[r2SCAN meta-GGA] Sr2TeCl2 (01-13) surface (No. 164): surface energy γ = 0.29 J m⁻²
[r2SCAN meta-GGA] FePt2Be intermetallic (No. 139), (001) surface: surface energy γ = 2.03 J m⁻²
[r2SCAN+rVV10] GeI2Br2 (31-1) surface (No. 15): surface energy γ = 0.12 J m⁻²
[r2SCAN+U] popovite (Cu5O2(AsO4)2): atomic volume = 12.0 A^3/atom
[r2SCAN meta-GGA] C15 HfW2: incompressibility = 232 GPa
[r2SCAN meta-GGA] CaGa intermetallic (No. 63): atomic volume = 25.7 A^3/atom
[AFQMC on cohesion (with the RPA's size correction)] rock salt SrTe (No. 225): cohesive energy from auxiliary-field quantum Monte Carlo = 4.04 eV per atom, relative correlation contribution to the cohesive energy = 28 %; vs observed: cohesive energy 660 kJ/mol, or 3.42 eV per atom (heats of formation)
[r2SCAN meta-GGA] Ta3B2 (tantalum boride) (No. 127): G-modulus = 200 GPa, Young's modulus E = 482 GPa
[AMSET (on r2SCAN's bands)] ScGaTe3 (scandium gallium telluride) (No. 36): electron mobility μ_n in the solar cell = 108.7 cm² V⁻¹ s⁻¹, μ_p in the cell = 141.3 cm² V⁻¹ s⁻¹
[G0W0 from r2SCAN, before the exciton] berlinite (AlPO4) (P3121): theoretical fundamental gap from G0W0 without electron–hole interaction = 9.70 eV
[DFT (PBEsol)] Dy5BS4 (No. 87): PBEsol bandgap without the f bands for the valence state in the Hubbard-I approximation = 0.0 eV
[r2SCAN meta-GGA] La3Ni13B2 (P6/mmm): ρ = 8.36 g cm⁻³, decomposition energy (negative if stable) = 5 meV per atom, cohesion energy = 5.03 eV per atom, density of states at the Fermi level = 0.47 per eV per atom
[r2SCAN meta-GGA] Co3Pt2 (Fdd2): maximum local magnetic moment = 2.15 Bohr magnetons, magnetisation μ_0M = 1.24 T, abs(P(E_F)) = 66 %, magnetic energy difference ΔE = E_other − E_FM (lowest-energy other order) = 95 meV per magnetic atom
[r2SCAN meta-GGA] Zr6ZnSn intermetallic (No. 200): atomic volume = 21.6 A^3/atom
[the RPA on formation and cohesion (on r2SCAN's orbitals)] Co3Ga2 intermetallic (No. 123) (remark: from ferromagnetic hcp Co): compound formation energy from RPA total energies = -0.17 eV per atom
[AFQMC on cohesion (against r2SCAN)] LN-type ZnSnO3: cohesive energy correction ΔE_coh from AFQMC = 0.03 eV per atom
[r2SCAN meta-GGA] Ni3CdGe2 (nickel cadmium germanide) (No. 191): formation enthalpy = -0.21 eV per atom
[DFT (PBEsol)] Heusler MgNi2In (110) surface, treated as non-magnetic: surface energy γ = 1.30 J m⁻²
[r2SCAN meta-GGA] Th4Ge3Se (No. 139): formation enthalpy = -1.19 eV per atom
[r2SCAN meta-GGA] Ti2S3 (titanium sulfide) (No. 12): average potential for lithium uptake down to 0.05 V = 0.90 V, Li storage capacity down to 0.05 V = 838 mAh/g, relative volume change upon reaction with lithium down to 0.05 V = 97 %
[diffusion Monte Carlo on cohesion (with LDA's fixed nodes)] Li2(BF4)F (I41/amd): diffusion Monte Carlo cohesive energy = 4.92 eV per atom
[r2SCAN meta-GGA] Te2O5 (No. 4): ρ = 5.58 g cm⁻³, decomposition energy (negative if stable) = -7 meV per atom, cohesion energy = 3.68 eV per atom; vs observed: density 5.69 g/cm³
[r2SCAN meta-GGA] Li2S (lithium sulfide) (No. 194): formation enthalpy = -1.37 eV per atom; vs observed: Li2S (Fm-3m): formation enthalpy -440 kJ/mol (298 K, thermochemical tables)
[r2SCAN meta-GGA] V2GaN MAX phase: ρ = 6.61 g cm⁻³, cohesion energy = 5.11 eV per atom, density of states at the Fermi level = 0.68 per eV per atom
[r2SCAN+rVV10] P2S3 (No. 12): ρ = 2.60 g cm⁻³, decomposition energy (negative if stable) = 179 meV per atom, cohesion energy = 3.29 eV per atom
[r2SCAN meta-GGA] SrGa2Se4 (strontium gallium selenide) (No. 66): first-step mass loss due to Se release = 14.5 %
[r2SCAN meta-GGA] CaAu (Cmcm), (150) surface: surface energy γ = 0.75 J m⁻²
[r2SCAN meta-GGA] Y2Ir2Ge (yttrium iridium germanide) (No. 15), (001) surface: surface energy γ = 1.44 J m⁻²
[r2SCAN meta-GGA] Ca2NiAlO5 (calcium nickel aluminum oxide) (No. 46): theoretical band-gap energy = 0.00 eV
[r2SCAN meta-GGA] FeCoB (iron cobalt boride) (No. 69), (111) surface: work function = 4.38 eV
[r2SCAN meta-GGA] Ti3ZnC2 MAX phase: formation enthalpy = -0.78 eV per atom
[r2SCAN meta-GGA] MgIn2GeN4 (No. 121): incompressibility = 149 GPa